formula & space group & case & theory & remark & result & experiment \\
\hline
MoVS$_4$ & No. 187 & +1% uniaxial strain along [1-100] & DFT-PBEsol & - & density of states within about 0.2 eV of the Fermi energy 0.336 states/eV per atom; spin polarisation near the Fermi level -36.26 %; largest atomic spin magnetic moment 0.729 Bohr magnetons & - \\
TaSnSe$_4$ & - & sheet & DFT-PBE & - & density of states within about 0.2 eV of the Fermi energy 0.416 states/eV per atom & - \\
TaWMo$_3$P$_5$ & No. 156 & - & optB88-vdW & - & density of states within about 0.2 eV of the Fermi energy 0.393 states/eV per atom & - \\
HfSiN2 & P4/mmm & - & WC & - & density of states within about 0.2 eV of the Fermi energy 0.400 states/eV per atom; average v$_F$ 7.453 10⁵ m/s & - \\
MgCu3O4 & P-43m & at 8 GPa & vdW-DF-cx & - & density of states within about 0.2 eV of the Fermi energy 1.061 states/eV per atom; largest atomic spin magnetic moment 0.000 Bohr magnetons & - \\
A-type praseodymium(III) oxide & No. 164 & - & LDA (VWN) & - & density of states within about 0.2 eV of the Fermi energy 3.517 states/eV per atom; spin polarisation near the Fermi level 100 %; largest atomic spin magnetic moment 1.922 Bohr magnetons & - \\
Cd$_2$Bi & No. 194 & on the lattice of In2Bi & DFT-PBEsol & doubtful & density of states within about 0.2 eV of the Fermi energy 0.533 states/eV per atom & - \\
CoIr$_2$Si$_6$ & No. 164 & +1% uniaxial strain along [1-100] & optB86b-vdW & - & density of states within about 0.2 eV of the Fermi energy 0.329 states/eV per atom; strain energy 0.538 meV per atom; uniaxial stress (tension positive) 1.167 GPa & - \\
MoGeSi & No. 107 & +2.4% biaxial strain in the (110) plane & DFT-PBEsol & - & density of states within about 0.2 eV of the Fermi energy 0.168 states/eV per atom; average v$_F$ 4.132 10⁵ m/s; strain energy 22.68 meV per atom; average in-plane normal stress (+ tensile, − compressive) 10.19 GPa & - \\
FeCSe3 & R-3c & - & DFT-PBE & - & density of states within about 0.2 eV of the Fermi energy 0.443 states/eV per atom; spin polarisation near the Fermi level 9.24 %; largest atomic spin magnetic moment 1.460 Bohr magnetons & - \\
Eu$_2$AgCuP$_2$ & No. 187 & - & SCAN & doubtful & density of states within about 0.2 eV of the Fermi energy 0.649 states/eV per atom; spin polarisation near the Fermi level 98.26 % & - \\
Mn$_2$SeTe & No. 187 & -3.6% uniaxial strain along [0001] & AM05 & doubtful & density of states within about 0.2 eV of the Fermi energy 0.312 states/eV per atom & - \\
Pb$_2$FeNbO$_6$ & No. 38 & - & DFT-PBE & - & density of states within about 0.2 eV of the Fermi energy 0.260 states/eV per atom; spin polarisation near the Fermi level -59.55 %; largest atomic spin magnetic moment 3.623 Bohr magnetons & PbFe0.5Nb0.5O3 (alloy, rhombohedral perovskite, R3): ordered moment 2.55 μB (polycrystal, for Fe, 4.2 K, neutron diffraction) \\
LaMnSi2 & Cmcm & +3.6% biaxial strain in the (100) plane, other dimensions held & RPBE & - & density of states within about 0.2 eV of the Fermi energy 0.430 states/eV per atom; spin polarisation near the Fermi level -10.67 %; largest atomic spin magnetic moment 2.040 Bohr magnetons & LaMnSi2 (Cmcm): ordered moment 2.07 μB (for Mn, give or take 0.19, at 2 K, by neutron diffraction, on a powder) \\
BaCoSO & No. 63 & +2.25% uniaxial strain along [010] & DFT (LDA) & - & density of states within about 0.2 eV of the Fermi energy 0.698 states/eV per atom; spin polarisation near the Fermi level -48.14 %; largest atomic spin magnetic moment 2.015 Bohr magnetons & unstrained BaCoSO (orthorhombic, BaZnSO type, Cmcm): ordered moment 2.75 μB (for Co, neutron powder diffraction) \\
ZrTiSi$_2$ & No. 11 & +3% biaxial strain in the (100) plane, other dimensions held & WC & - & density of states within about 0.2 eV of the Fermi energy 0.306 states/eV per atom & - \\
Hf$_2$CS MAX phase & - & - & DFT (LDA) & doubtful & density of states within about 0.2 eV of the Fermi energy 0.183 states/eV per atom & - \\
WAsBr & No. 187 & at 1.5 GPa & LAK & - & density of states within about 0.2 eV of the Fermi energy 0.647 states/eV per atom & - \\
CrPb & No. 194 & on the lattice of CrSb & WC & - & density of states within about 0.2 eV of the Fermi energy 1.175 states/eV per atom; average v$_F$ 2.562 10⁵ m/s; spin polarisation near the Fermi level -31.33 %; largest atomic spin magnetic moment 2.784 Bohr magnetons & - \\
Li4NiHg2Sn & R3m & +0.8% uniaxial strain along [0001] & DFT-r2SCAN & - & density of states within about 0.2 eV of the Fermi energy 0.324 states/eV per atom; strain energy 0.277 meV per atom; uniaxial stress (tension positive) 0.647 GPa & - \\
PdNiSi$_2$ & No. 31 & - & PW91 & - & density of states within about 0.2 eV of the Fermi energy 0.267 states/eV per atom & - \\
Co$_3$PdB$_2$ & No. 42 & +3% uniaxial strain along [001] & DFT (LDA) & - & density of states within about 0.2 eV of the Fermi energy 1.212 states/eV per atom; spin polarisation near the Fermi level -50.05 %; largest atomic spin magnetic moment 0.807 Bohr magnetons & - \\
Zr$_2$WTiSi$_4$ & No. 6 & -2.4% uniaxial strain along [100], other dimensions held & DFT (LDA) & - & density of states within about 0.2 eV of the Fermi energy 0.533 states/eV per atom; strain energy 10.73 meV per atom; uniaxial stress (tension positive) -9.078 GPa & - \\
Pb$_2$HfTaO$_6$ & No. 123 & - & DFT-r2SCAN & - & density of states within about 0.2 eV of the Fermi energy 0.327 states/eV per atom & - \\